Within DFT (r2SCAN), YIr3Ga2 (P6/mmm) is found to have a theoretical density of 13.08 g/cm^3, an energy above the convex hull of competing phases of -7 meV atom⁻¹, a cohesion energy of 5.90 eV/atom and a Fermi-level density of states of 0.48 per eV per atom. La2Co2GaSi (P4mm) was studied in DFT (r2SCAN), where its theoretical density equals 6.58 g/cm^3, its energy above the convex hull of competing phases equals 36 meV atom⁻¹, its cohesion energy equals 4.65 eV/atom and its Fermi-level density of states equals 0.65 per eV per atom. When Li2GeTeO6 (R3) is measured, the band gap is 4.65 eV (powder, diffuse reflectance). Li2GeTeO6 (R3) was studied in hybrid DFT (HSE06), where its calculated band gap Eg equals 5.26 eV. Fe2Br3Cl3 (R32) was studied in r²SCAN+U+rVV10, where its net magnetization equals 0.00 μ_B/atom.